First-principles data

At the r²SCAN level, Ru2MnGa (P4/mmm) shows a cell volume per atom of 13.3 Å^3/atom.

At the r²SCAN level, CaGaSr2 (I-4) shows a cell volume per atom of 38.3 Å^3/atom.

According to r2SCAN+U, F3FrOV (Pbam) has a cell volume per atom of 17.9 Å^3/atom.

At the r2SCAN+U level, Ba2Cr2CuF14Mg (C2/c) shows a cell volume per atom of 12.9 Å^3/atom.

According to r²SCAN, In2LaSn2 (Cmcm) has a cell volume per atom of 27.4 Å^3/atom.

According to r2SCAN+rVV10, AsBaCdPSr (Cmc21) has a cell volume per atom of 29.0 Å^3/atom.

According to r²SCAN, PdSi2Y2 (P4/mbm) has a cell volume per atom of 19.6 Å^3/atom.

At the r²SCAN level, Y4Zr (I4/m) shows a cell volume per atom of 30.7 Å^3/atom.

At the r²SCAN level, barium zinc fluoride (Pnma) shows a cell volume per atom of 14.8 Å^3/atom. In experiments on BaZnF4 (Cmc21), the volume is 14.93 Å³/atom (290 K, diffraction).

According to r²SCAN, C2GeMn4Si (P-6m2) has a cell volume per atom of 10.9 Å^3/atom.

According to r2SCAN+rVV10, Br5Na4Tl (Immm) has a cell volume per atom of 28.1 Å^3/atom.

At the r2SCAN+rVV10 level, Ag2Cl6CuK (P1) shows a cell volume per atom of 24.1 Å^3/atom.